DFT results

compound; space group; system; functional; ν_VRH; polycrystalline P-wave velocity [km s⁻¹]; polycrystalline transverse sound velocity [km s⁻¹]; elastic-constant Debye temperature T_D [K]; observed
cubic AlSb; -; -; PET-OMAD-S (machine-learned potential); 0.244; 4.521; 2.632; 282.5; Poisson's ratio 0.268 (isotropic average of measured elastic constants), longitudinal speed of sound 4.91 km/s, transverse speed of sound 2.84 km/s, Debye temperature 292 K
Ca3AsCl3; Pm-3m; constrained to the Ca3PCl3 lattice; LDA; 0.245; 5.694; 3.310; 375.5; -
3C-GaP; -; under biaxial strain of -1.6% in the (001) plane; PBEsol; 0.257; 6.215; 3.553; 435.0; "unstrained GaP (F-43m): Poisson's ratio 0.244 (isotropic average of measured elastic constants), longitudinal speed of sound 6.32 km/s (298 K), transverse speed of sound 3.75 km/s; unstrained GaP (zincblende, F-43m): Debye temperature 450 K"
CaF2; Fm-3m; -; PBEsol; 0.293; 6.648; 3.598; 504.4; Poisson's ratio 0.28 (polycrystal, hot forged), longitudinal speed of sound 6.696 km/s (273.1 K, Hill average of single-crystal constants), transverse speed of sound 3.68 km/s (273.1 K, Hill average of single-crystal constants), Debye temperature 470 K (fluorite)